DFT results

Sb2O5 (space group C2/c)
functional: PET-OMat (a learned potential that was trained on PBE), at its own relaxed structure and not DFT's
V/N: 12.1 A^3/atom
observed: volume = 11.37 Å³/atom (diffraction)

tetragonal AgHf (space group P4/nmm, #129)
functional: PET-OMATPES (a learned potential that was trained on r2SCAN), at its own relaxed structure and not DFT's
V/N: 19.3 A^3/atom

hexagonal Ga$_{3}$Pr$_{3}$Ge$_{2}$O$_{10}$S$_{3}$ (space group P$\bar{6}$2c, #190)
functional: LDA
V/N: 14.9 A^3/atom

Bi2CdS4 (space group C2/m)
functional: HSEsol
V/N: 24.1 A^3/atom

α-ThSi2-type LaSi2 (space group I41/amd)
functional: r2SCAN+D3
V/N: 21.5 A^3/atom

B35 FeGe
functional: RPBE
V/N: 14.8 A^3/atom
observed: FeGe (P213): volume = 12.89 Å³/atom (diffraction)

spinel Mn$_{2}$ZnO$_{4}$
functional: HSE06+D3
V/N: 10.6 A^3/atom
observed: volume = 10.80 Å³/atom (diffraction)

CsCl-type PdSc
functional: r²SCAN
V/N: 17.9 A^3/atom
observed: volume = 17.69 Å³/atom (diffraction)

orthorhombic Ga$_{4}$Bi$_{2}$O$_{9}$ (space group Pbam, #55)
functional: HSE
V/N: 13.1 A^3/atom
observed: volume = 12.96 Å³/atom (diffraction)

CuV2S4 (space group Fd-3m)
functional: revPBE
V/N: 17.4 A^3/atom

tetragonal Ag$_{2}$Y (space group I4/mmm, #139)
functional: PBE0
V/N: 21.5 A^3/atom

orthorhombic BaI$_{2}$
functional: PBE0
V/N: 43.3 A^3/atom
observed: volume = 42.18 Å³/atom (diffraction)